DFT results

## ordered AlP0.5As0.5 in Pmc2_1, No. 26
LDA results
volume: 21.2 Å³ per atom

## Hf1 O4 Si1 in I4_1md, No. 109
PBEsol results
volume: 10.3 Å³ per atom
experiment: Hf1 O4 Si1 (I41/amd): volume = 10.73 Å³/atom (diffraction)

## anti-CdCl2-type Y2C
PBEsol results
volume: 22.3 Å³ per atom
experiment: volume = 22.71 Å³/atom (diffraction)

## WMoN2 in Cm
PET-OMat-S (machine-learned potential) results
volume: 10.1 Å³ per atom

## C1 Ge2 Si3 in P3m1, No. 156
SevenNet-0 (machine-learned potential) results
volume: 17.2 Å³ per atom

## MnCoAlSi in F-43m
r²SCAN results
volume: 10.9 Å³ per atom

## In2 Pt1 Zn1 in P4/mmm, No. 123
PET-MAD-S 1.6 (machine-learned potential) results
volume: 18.5 Å³ per atom

## Hg4 Mg5 S4 Te6 Zn1 in Pm, No. 6
SevenNet-l3i5+D3(BJ) (machine-learned potential) results
volume: 29.2 Å³ per atom

## rock-salt ScN in Fm-3m
r2SCAN+D3(BJ)-ATM results
volume: 11.3 Å³ per atom
experiment: volume = 10.94 Å³/atom (diffraction)

## Ba1 O2 Sn1 in P2_1/c, No. 14
PBE results
volume: 20.4 Å³ per atom

## β-Mn2V2O7
MACE-MPA-0 (machine-learned potential) results
volume: 13.5 Å³ per atom
experiment: volume = 12.85 Å³/atom (diffraction)

## As1 Au1 Cu2 S3 Se1 in Cm, No. 8
PET-OMat-S (machine-learned potential) results
volume: 20.8 Å³ per atom

## Ga3InP4 in Cm
PBE results
volume: 22.2 Å³ per atom

## Cl1 Cs1 I1 K1 in P4/mmm, No. 123
PBE results
volume: 48.6 Å³ per atom

## B1 CaS
PET-MAD-S 1.6+D3(BJ) (machine-learned potential) results
volume: 22.8 Å³ per atom
experiment: volume = 23.03 Å³/atom (diffraction)

## Br2 K1 Tl1 in P-3m1, No. 164
PBEsol results
volume: 35.2 Å³ per atom

## Ga1 N3 Sr3 in P6_3/m, No. 176
PET-OMat-S (machine-learned potential) results
volume: 19.6 Å³ per atom
experiment: volume = 19.25 Å³/atom (235 K, diffraction)

## Bi1 Sb1 Sn1 Te4 in C2/m, No. 12
PBEsol results
volume: 31.2 Å³ per atom

## N3 Nb2 Ta1 in P-62m, No. 189
PBEsol results
volume: 10.7 Å³ per atom

## Ag1 Ca1 in Cmcm, No. 63
PBE results
volume: 27.4 Å³ per atom
experiment: volume = 27.22 Å³/atom (diffraction)

## Zr2AlN MAX phase
PBE results
volume: 16.5 Å³ per atom

## Al2 Ga1 In1 O6 in Cm, No. 8
PBEsol results
volume: 10.9 Å³ per atom

## Al1 Ir1 in R-3m, No. 166
LAK results
volume: 13.5 Å³ per atom

## Mg1 N4 Sr4 Zn1 in Cmmm, No. 65
SevenNet-l3i5 (machine-learned potential) results
volume: 20.0 Å³ per atom

## C1 N1 Ta1 Ti1 in R3m, No. 160
PBEsol results
volume: 10.2 Å³ per atom

## Au
r²SCAN results
volume: 17.5 Å³ per atom
experiment: volume = 16.88 Å³/atom (293 K, diffraction)

## ordered In0.25Ga0.75N in Cm, No. 8
r²SCAN results
volume: 12.4 Å³ per atom

## H1 Li4 N1 in I4_1/a, No. 88
PBEsol results
volume: 9.5 Å³ per atom
experiment: volume = 9.79 Å³/atom (293 K, diffraction)

## La1 Y1 in P3m1, No. 156
SevenNet-0 (machine-learned potential) results
volume: 34.9 Å³ per atom

## Al5 Ti1 in P-62m, No. 189
MACE-MPA-0 (machine-learned potential) results
volume: 16.2 Å³ per atom

## CoCu2 in Fm-3m
PBE results
volume: 14.1 Å³ per atom

## Co1 Mn1 O6 Sn2 in R3, No. 146
PBEsol results
remark: not the ground state
volume: 11.5 Å³ per atom